LiBeH3 (Pnma): theory against experiment

Volume: calculated: DFT (r2SCAN) 6.17 Å³/atom; DFT (PBE) 6.23 Å³/atom | lab: 6.30 Å³/atom (diffraction)